First-principles data

## Cu₂YLaO₄ (P3̄m1, #164)
DFT-r2SCAN results
remark: doubtful
hole mass (harmonic mean over directions): 2.966 m_e

## Cu₂AgPt (P4/mmm, #123)
DFT-HSE06 results
density of states within about 0.4 eV of the Fermi level: 0.256 states/eV per atom

## CuAsO₂ (P1̄, #2)
rVV10 results
mean electron mass: 0.88 electron masses

## Cu₄SiGe (Imma, #74)
DFT-HSE06 results
density of states within about 0.4 eV of the Fermi level: 0.251 states/eV per atom

## Ba5ZnIn2, (010) film, about 7 Å thick (on the ordered crystal's own axes), with La for the outermost Ba
DFT-HSE06 results
density of states within about 0.2 eV of the Fermi level: 0.885 states/eV per atom

## Pd₂Co (I4/mmm, #139)
MACE-MPA-0 (machine-learned potential) results
shear modulus (Hill average): 77.42 GPa
Young's modulus (Hill average): 202.8 GPa
elastic constant C11: 296.1 GPa
elastic constant C12: 74.79 GPa
elastic constant C13: 150.1 GPa
elastic constant C33: 259.7 GPa

## RaPo₃(100) surface (P4/mbm, #127), film 4.1 angstroms in thickness
r2SCAN+SOC results
remark: doubtful: it includes the strain energy of another functional's geometry
surface energy: 0.33 J/m²

## FeBiO4 (Cmmm), neutral O vacancy (4-fold site), 24-atom cell
PBEsol+DMFT results
largest lasting moment of a d shell in the paramagnet: 4.662 μB
largest instantaneous moment of a d shell: 4.696 μB

## Hf3RhCo2Al3 (P31m), neutral Al-on-Co antisite, 27-atom cell
HISS results
density of states within about 0.4 eV of the Fermi level: 0.344 states/eV per atom

## Hg4Zn4SeSTe6 (P1)
N12 results
volume: 29.7 Å³ per atom

## samarium orthotantalate (P2/c, #13)
mTASK results
calculated widest gap near the Fermi level: 3.175 eV
calculated gap between filled and empty levels: 0.860 eV
experimental value: SmTaO4 (monoclinic): optical gap 3.68 eV (diffuse reflectance)

## MgRuNiGa (Pmmm), neutral H interstitial, 32-atom cell, from the pure elements
DFT-r2SCAN results
defect formation energy: -0.09 eV

## Os₂PuSi₂ (I4/mmm, #139)
HSE03 results
net moment: 0.98 μB per atom

## CrSr₂BaF₈ (P1̄, #2)
MACE-MPA-0 (machine-learned potential) results
lowest optical phonon at the zone centre (negative if imaginary): 68.17 cm⁻¹

## gallium monophosphide, substitutional vanadium impurity at the gallium site, 1 of 27 replaced
DD-r2SCANH results
remark: doubtful: the step to a band edge, which was taken from another method's bands, may not hold here
calculated widest gap near the Fermi level: 1.789 eV
calculated gap between filled and empty levels: 1.789 eV
experimental value: undoped GaP (sphalerite, F-43m): band gap 2.35 eV (298 K)

## GaNbF₆, (001) surface slab, film thickness ~13 Å, plane indexed on the ordered lattice, Cl replacing the outermost F atoms
DFT-HSE06 results
calculated smallest direct gap: 3.755 eV

## zinc aluminate spinel (Fd3̄m, #227), substitutional zirconium impurity at the zinc site (Zr_Zn), 1 of 8 replaced
DFT-PBEsol results
remark: doubtful: the moment doesn't fit the electron count, so bands are partly filled on this k-mesh
net spin moment of the cell: 1.481 μB
largest spin moment on one atom: 0.556 μB

## Co₃YO₆ (C2/m, #12), substitutional manganese impurity at the cobalt site (Mn_Co) (site 1 of 2), 1 of 9 replaced
HSEsol results
remark: doubtful
calculated widest gap near the Fermi level: 2.433 eV

## Nb₄Zr₃N₇ (Cm, #8)
DFT-r2SCAN results
lattice constant a: 10.53 Å
lattice constant b: 3.166 Å
lattice constant c: 9.590 Å

## Y₂MgTe₄ (C2/m, #12)
DFT-PBEsol results
hole mass (harmonic mean over directions): 0.319 m_e
shear modulus (Hill average): 20.79 GPa
Young's modulus (Hill average): 52.43 GPa
Poisson's ratio (Hill average): 0.261
longitudinal speed of sound in a polycrystal: 3.439 km/s

## InRh₂Ta₂, (001) surface slab, around 8 Å in thickness, indices relative to the ordered structure's axes
PBEsol+SOC results
density of states within about 0.2 eV of the Fermi level: 1.146 states/eV per atom

## lithium superoxide(001) surface (Pa3̄, #205), film 4.8 angstroms in thickness
DFT-HSE06 results
work function: 5.74 eV

## Zr₃S₂Se₄ (C2/m, #12)
HSE06+D3(BJ) results
calculated smallest direct gap: 1.166 eV
hole mass (harmonic mean over directions): 0.471 m_e

## NiHfSi₂ (P4/nmm, #129), substitutional gold impurity at the nickel site (Au_Ni), 1 of 8 replaced
DFT-r2SCAN results
lattice constant a: 3.684 Å
lattice constant c: 8.849 Å
mean distance from the doped site to its 12 nearest neighbours: 2.687 Å
change in volume per atom: 1.696 %

## InNiMg(010) surface (Pnma, #62), film 4.3 angstroms in thickness
DFT-PBEsol results
remark: doubtful
work function: 3.83 eV

## mercury dibromide (P3̄m1, #164), 2D sheet, 3-layer
r2SCAN+rVV10 results
electron affinity: 5.12 eV

## CoTeBr (Pmmn, #59), 2D sheet, 1 layer thick
DFT-HSE06 results
net moment: 0.10 μB per atom

## Pt₅S₄Se₃Te₃ (P1, #1), neutral selenium monovacancy (V_Se) (site 1 of 3), 30-atom supercell
r2SCAN+D3(BJ)-ATM+SOC results
density of states within about 0.4 eV of the Fermi level: 0.258 states/eV per atom

## Al₃Au₄(110) surface (I4/mmm, #139), film 7.3 angstroms in thickness
DFT-PBEsol results
work function: 4.74 eV

## lutetium disilicate (P2₁/m, #11), substitutional phosphorus impurity at the oxygen site (P_O) (site 5 of 5), 1 of 28 replaced
HISS results
remark: doubtful
calculated widest gap near the Fermi level: 2.398 eV
experimental value: undoped Lu2Si2O7 (C2/m): optical gap 7.15 eV (10 K, exciton peak in synchrotron VUV luminescence excitation)

## Cd₂BaCs₂O₄ (C2/m, #12)
SCAN+rVV10 results
mean electron mass: 0.39 electron masses

## NiNa₂O₂ (Cmc2₁, #36), substitutional cobalt impurity at the nickel site (Co_Ni), 1 of 6 replaced
r2SCANh results
remark: doubtful: the run may have ended in a false, metastable or unconverged electronic or spin state
calculated widest gap near the Fermi level: 2.389 eV
calculated gap between filled and empty levels: 2.389 eV
net spin moment of the cell: 1 μB
largest spin moment on one atom: 1.012 μB